With GFN1-xTB (tight binding), we obtain for rhombohedral Ga3O6Y [R3] (biaxial ε_∥ = -3%, (0001) plane) a strain energy of 15.84 meV/atom and a mean in-plane stress σ_∥ (positive = tensile) of -9.025 GPa. Calculations on Li6FeB4O10 [P-1] with r2SCAN yield a maximum spin magnetic moment on a single atom of 3.650 μB. Calculations on GaN [P63/mmc] with SCAN yield a V/N of 9.6 Å³/atom. As measured, GaN (P63mc) has a volume of 11.52 Å³/atom (diffraction). Calculations on a sheet of MoSe2 (molybdenum(IV) selenide) (biaxial strain ε_∥ = +1.5%) with HSE06 yield an IP of 5.81 eV. Calculations on tetragonal GeMo2Si7Ta2 [P4mm] with rev-vdW-DF2 yield a density of states N(E) averaged over approximately E_F ± 0.4 eV of 0.249 states/eV per atom. Calculations on zinc-blende boron monoarsenide with GW (G₀W₀@LDA) yield a computed minimum direct energy gap of 4.201 eV. Experimentally, it has a smallest direct gap of 4.12 eV (298 K, ellipsometry). With SevenNet-0 (machine-learned potential), we obtain for Mn3Fe2Ni5 [P4/mmm] a V/N of 12.0 Å³/atom. With PBE, we obtain for monoclinic Ge2NbSi2Ti3 [Pm] a unit cell dimension a of 4.582 Å, a cell parameter along the b axis of 3.636 Å, a length of lattice vector c of 7.561 Å, a ρ_calc of 5.773 g/cm3, a nearest-neighbor distance averaged over all atoms of 2.595 Å and a cell angle beta (conventional cell) of 90.02 deg. Calculations on rhombohedral Al3AuHf2 [R-3m] (biaxial ε_∥ = +2.4%, (11-20) plane) with revTPSS yield a density of states N(E) averaged over approximately E_F ± 0.2 eV of 0.686 states/eV per atom. Calculations on rhombohedral LiLuO2 [R-3m] with PBEsol yield an E_f of -2.95 eV/atom. With PBE, we obtain for cubic perovskite strontium hafnium oxide an electron band mass of 0.49 m_0. Calculations on corundum-type gallium sesquioxide (under uniaxial strain of +2% in the [0001] direction, other dimensions fixed) with LDA yield an electron band mass of 0.21 m_0. Experimentally, Ga2O3 (alpha (corundum, rhombohedral), R-3c) has an electron mass of 0.316 m_e (film, along c, infrared ellipsometry).